{"compound": "2H-silver aluminate", "system": "biaxially strained by -1.5% in the (11-20) plane", "method": "CHGNet 0.3.0 (machine-learned potential)", "volume [Å³/atom]": 11.2, "experiment": "unstrained AgAlO2 (P63/mmc): volume = 11.09 Å³/atom (diffraction)"}
{"compound": "half-Heusler IrTiAs", "system": "at 2 GPa", "method": "SevenNet-0 (machine-learned potential)", "volume [Å³/atom]": 17.3}
{"compound": "PtRu2Sc3", "space_group": "P4/mmm, tetragonal", "method": "DFT-PBEsol", "volume [Å³/atom]": 16.3}
{"compound": "δ-AuSn", "space_group": "P63/mmc", "system": "-1.2% biaxial strain in the (0001) plane", "method": "hybrid DFT (HSE06)", "volume [Å³/atom]": 22.6, "experiment": "unstrained AuSn (P63/mmc): volume = 22.35 Å³/atom (diffraction)"}
{"compound": "AcSCl", "space_group": "F-43m, cubic", "system": "biaxially strained by -1% in the (111) plane", "method": "HSE12", "volume [Å³/atom]": 28.7}
{"compound": "H2P2ZrO6", "space_group": "P-3m1, trigonal", "method": "HSE06+D3", "volume [Å³/atom]": 12.9, "experiment": "volume = 12.89 Å³/atom (diffraction)"}
{"compound": "Zn4SSe2Te", "space_group": "I-42m", "system": "-3% uniaxial strain along [001]", "method": "BEEF-vdW", "volume [Å³/atom]": 24.3}
{"compound": "Y2GeBrCl", "space_group": "C2/m, monoclinic", "method": "rVV10", "volume [Å³/atom]": 28.0}
{"compound": "Cu4TaMg", "space_group": "F-43m, cubic", "method": "SevenNet-l3i5 (machine-learned potential)", "volume [Å³/atom]": 13.8}
{"compound": "SnCu4SiS6", "space_group": "Cm, monoclinic", "system": "biaxially strained by -1.2% in the (001) plane", "method": "DFT-PBEsol", "volume [Å³/atom]": 18.0}
{"compound": "LiNa3Cs2P2", "space_group": "Pm, monoclinic", "method": "SG4", "volume [Å³/atom]": 29.6}
{"compound": "Y6AlGaN2", "space_group": "Fm-3m", "method": "DFT (r2SCAN)", "volume [Å³/atom]": 21.5}
{"compound": "ZrLaNaO4", "space_group": "P4/nmm, tetragonal", "method": "DFT (r2SCAN)", "volume [Å³/atom]": 15.1}
{"compound": "MoZrSi2", "space_group": "P21/m, monoclinic", "method": "hybrid DFT (HSE06)", "volume [Å³/atom]": 15.6}
{"compound": "Cs5CuSb2", "space_group": "R-3m", "method": "r2SCAN+D3(BJ)-ATM", "volume [Å³/atom]": 43.7}
{"compound": "MgZr3", "space_group": "P63/mmc", "method": "PET-OMAD-S (machine-learned potential)", "volume [Å³/atom]": 21.7}
{"compound": "GaMg", "space_group": "R-3m, rhombohedral", "method": "DFT (LDA)", "volume [Å³/atom]": 18.9, "experiment": "GaMg (I41/a): volume = 19.16 Å³/atom (diffraction)"}
{"compound": "fluorite-type cobalt disilicide", "system": "biaxially strained by +2% in the (110) plane", "method": "CHGNet 0.3.0 (machine-learned potential)", "volume [Å³/atom]": 13.0, "experiment": "unstrained CoSi2 (Fm-3m): volume = 12.87 Å³/atom (diffraction)"}
{"compound": "CdPbCaO2Cl2", "space_group": "Cm, monoclinic", "method": "SCAN+rVV10", "volume [Å³/atom]": 20.4}
{"compound": "ZnPtNb", "space_group": "P-6m2, hexagonal", "method": "DFT (LDA)", "volume [Å³/atom]": 14.7}
{"compound": "Al3PtRhRu", "space_group": "Amm2, orthorhombic", "system": "biaxially strained by -1.5% in the (001) plane", "method": "hybrid DFT (HSE06)", "volume [Å³/atom]": 13.1}
{"compound": "PtRu", "space_group": "Pmma, orthorhombic", "method": "optB88-vdW", "volume [Å³/atom]": 14.8}
{"compound": "Ba3GeS4O", "space_group": "R3m, rhombohedral", "method": "DFT-PBEsol", "volume [Å³/atom]": 27.7}
{"compound": "ordered In0.25Al0.75As", "space_group": "P-43m, cubic", "system": "ε_[001] = -1.6%, uniaxial", "method": "GFN1-xTB (tight binding)", "volume [Å³/atom]": 22.5}
{"compound": "MgHfF6", "space_group": "R-3", "method": "DFT (r2SCAN)", "volume [Å³/atom]": 15.7}
{"compound": "Y3Pd2Cu", "space_group": "P4/mmm", "method": "PET-OMat-S (machine-learned potential)", "volume [Å³/atom]": 21.5}
{"compound": "ordered Sn0.5Si0.5O2", "space_group": "I41/a, tetragonal", "method": "DFT (r2SCAN)", "volume [Å³/atom]": 9.7}
{"compound": "Sc4Au4Cu3Ag", "space_group": "I4mm", "method": "r2SCAN+SOC", "volume [Å³/atom]": 17.0}
{"compound": "MgGa2SiN4", "space_group": "I-42m", "method": "MACE-MPA-0 (machine-learned potential)", "volume [Å³/atom]": 11.2}
{"compound": "ZrGe2O6", "space_group": "P-31m, trigonal", "method": "DFT (r2SCAN)", "volume [Å³/atom]": 10.5}
{"compound": "L12 CrPt3", "space_group": "Pm-3m", "system": "-0.75% biaxial strain in the (001) plane", "method": "LAK", "volume [Å³/atom]": 15.3, "experiment": "unstrained CrPt3 (Pm-3m): volume = 14.52 Å³/atom (diffraction)"}
{"compound": "BeBa3N2Se", "space_group": "P4/mmm, tetragonal", "method": "DFT (LDA)", "volume [Å³/atom]": 24.2}